Computed values

DFT-r2SCAN run on SrZn2P2 (I4/mmm), (101) slab, 11.2-Å-thick slab finished: theoretical band-gap energy = 1.22 eV; vs experiment: bulk SrZn2P2 (P-3m1): band gap 1.7 eV (powder, diffuse reflectance)
HISS run on Na3Sr2CaSb2Bi (Amm2), (010) surface, 13.9 Å film (remark: doubtful: it includes the strain energy of another functional's geometry) finished: surface energy σ = 0.65 J/m²
DFT-r2SCAN run on Sc2Ni4GaGe3 (P-4m2), In substituting for Ge (4-fold site), 1 in 12 finished: substitutional energy = 0.98 eV
DFT-r2SCAN run on Ta4Nb5 (I4/mmm), (100) surface, 4.9 Å film finished: average nearest-neighbor distance ⟨dNN⟩ = 2.730 Å, slab thickness between the outermost nuclei = 2.861 Å, minimum nearest-neighbour distance = 2.727 Å
r²SCAN+rVV10 run on Ag3Cu2 (P4/mmm), cadmium atom occupying a silver lattice site (CdAg) (next to 12 Ag), substituted fraction x = 1/24 finished: substitutional energy = -0.26 eV
r²SCAN+D3(BJ) run on In2AlAs3 (P63mc), Cd substituting for In (site 1 of 2), 1 in 16 (remark: doubtful: the moment doesn't fit the electron count, so bands are partly filled on this k-mesh) finished: net spin magnetic moment per cell = 0.545 μ_B, largest atomic spin magnetic moment = 0.066 μ_B
DFT-PBEsol run on Ca2MgPt2 (Immm), (100) surface, 4.3 Å film (remark: doubtful) finished: DOS within ~0.2 eV of EF = 0.490 states/eV per atom
TPSS run on Ru2BiO6 (P-31m), neutral Bi interstitial, 27-atom cell, from the pure elements (remark: doubtful: it includes the strain energy of another functional's geometry) finished: formation energy = 1.19 eV
PBEsol+DMFT run on ordered W0.5Mo0.5S0.75Te1.25 (P3m1) finished: maximum dynamically screened moment of a d shell in the paramagnetic state = 0.072 μ_B, maximum equal-time d-shell moment = 1.774 μ_B
DFT-r2SCAN run on Ag4Cu2AsPSe8 (C2) finished: mean nearest-neighbour (NN) distance of phosphorus for a coordination number of 4 = 2.257 Å, mean nearest-neighbour (NN) distance of arsenic for a coordination number of 4 = 2.384 Å
PET-MAD-S 1.6 (machine-learned potential) run on Sr3TaAl2O9 (P-3m1), calcium atom occupying a strontium lattice site (CaSr) (site 2 of 2), substituted fraction x = 1/9 finished: substitutional energy = 0.25 eV
EAM (force field) run on ZrNi2Cu (I4/mmm) finished: arithmetic mean of the Voigt and Reuss shear moduli = 37.13 GPa, aggregate Young's modulus Y (VRH) = 101.3 GPa, elastic stiffness c11 = 146.8 GPa, elastic stiffness c12 = 92.98 GPa, elastic stiffness c13 = 129.1 GPa, elastic stiffness c33 = 180.2 GPa